{"compound": "KMgP", "space_group": "P4/nmm", "method": "PBEsol", "lowest ω_opt(Γ) (< 0 if imaginary) [cm^-1]": 107.5}
{"compound": "MnP-type CrP", "space_group": "Pnma", "system": "biaxial ε∥ = +0.75%, (001) plane", "method": "LDA", "computed VBM–CBM gap [eV]": 0.00}
{"compound": "GaIn3PSb3", "space_group": "Pmm2", "system": "+3.6% axial strain in the [001] direction", "method": "r2SCAN+rVV10", "mean atomic volume [Å^3/atom]": 31.1}
{"compound": "Mo4STe7", "space_group": "P3m1", "method": "rev-vdW-DF2", "mean atomic volume [Å^3/atom]": 24.3}
{"compound": "Sn2Si3Ge5", "space_group": "Imm2", "system": "biaxial ε∥ = +2%, (001) plane", "method": "PBE", "longest Ge bond length in the first coordination shell [angstrom]": 2.700, "ε⊥ (normal to the (001) plane) [%]": -1.509}
{"compound": "Cd2HgS2Se", "space_group": "P3m1", "system": "+1.6% biaxial strain in the (0001) plane", "method": "PET-MAD-S 1.6 (machine-learned potential)", "strain energy Es [meV/atom]": 3.597, "half-trace of the in-plane stress tensor (compression negative) [GPa]": 1.344}
{"compound": "epsilon-FeSi", "space_group": "P2_13", "method": "CHGNet 0.3.0 (machine-learned potential)", "bulk modulus K [GPa]": 98, "lab value": "bulk modulus 176 GPa (B20, single crystal, single-crystal X-ray diffraction)"}
{"compound": "CdGeO3 ilmenite", "space_group": "R-3", "method": "r2SCAN", "mean atomic volume [Å^3/atom]": 11.4, "lab value": "CdGeO3 (C2/c): volume 13.41 Å³/atom (diffraction)"}